{"formula": "GeSnN2", "sg": "R-3m", "xc": "optB88-vdW", "bulk modulus [GPa]": 128}
{"formula": "Hg6Se5Te", "sg": "P3m1, trigonal", "case": "cell parameters taken from Cd6Se5Te", "xc": "SevenNet-0 (machine-learned potential)", "bulk modulus [GPa]": 46}
{"formula": "NbAg intermetallic", "sg": "Cmmm, orthorhombic", "case": "cell parameters taken from MoAg", "xc": "PBEsol", "bulk modulus [GPa]": 215}
{"formula": "Ga2AlPAs2", "sg": "I-4m2, tetragonal", "xc": "GFN1-xTB (tight binding)", "bulk modulus [GPa]": 62}
{"formula": "Sc5YN6 (scandium yttrium nitride)", "sg": "P4/mmm, tetragonal", "xc": "PET-OMat-S+D3(BJ) (machine-learned potential)", "bulk modulus [GPa]": 192}
{"formula": "K2MgO2", "sg": "Immm", "xc": "MACE-MPA-0 (machine-learned potential)", "bulk modulus [GPa]": 33}
{"formula": "gallium(III) nitride", "xc": "PBE", "bulk modulus [GPa]": 171, "experiment": "bulk modulus 187 GPa (wurtzite, high-pressure X-ray diffraction)"}
{"formula": "zinc-blende magnesium selenide", "xc": "r2SCAN", "bulk modulus [GPa]": 50, "experiment": "MgSe (Fm-3m): bulk modulus 62.8 GPa (powder, energy-dispersive X-ray diffraction under pressure)"}
{"formula": "InGaAl2O6 (indium gallium aluminum oxide)", "sg": "Cm, monoclinic", "xc": "MACE-MPA-0 (machine-learned potential)", "bulk modulus [GPa]": 141}
{"formula": "Mg3CdCu4O8 (magnesium cadmium copper oxide)", "sg": "Amm2, orthorhombic", "xc": "SevenNet-0 (machine-learned potential)", "bulk modulus [GPa]": 92}
{"formula": "SnSi5 (tin silicide)", "sg": "Imm2, orthorhombic", "case": "cell parameters taken from GeSi5", "xc": "PBEsol", "bulk modulus [GPa]": 112}
{"formula": "rock-salt zirconium mononitride", "xc": "r2SCAN", "bulk modulus [GPa]": 264, "experiment": "bulk modulus 249 GPa (cubic rocksalt)"}
{"formula": "Cd3Zn4O7 (cadmium zinc oxide)", "sg": "Imm2, orthorhombic", "xc": "SevenNet-0 (machine-learned potential)", "bulk modulus [GPa]": 114}
{"formula": "Al2PAs", "sg": "Pmn21, orthorhombic", "xc": "GFN1-xTB (tight binding)", "bulk modulus [GPa]": 69}
{"formula": "FeIr2Ni intermetallic", "sg": "P-6m2, hexagonal", "xc": "PET-OMat-S (machine-learned potential)", "bulk modulus [GPa]": 284}
{"formula": "Pb2WTeO8", "sg": "I-4, tetragonal", "xc": "SevenNet-0 (machine-learned potential)", "bulk modulus [GPa]": 66}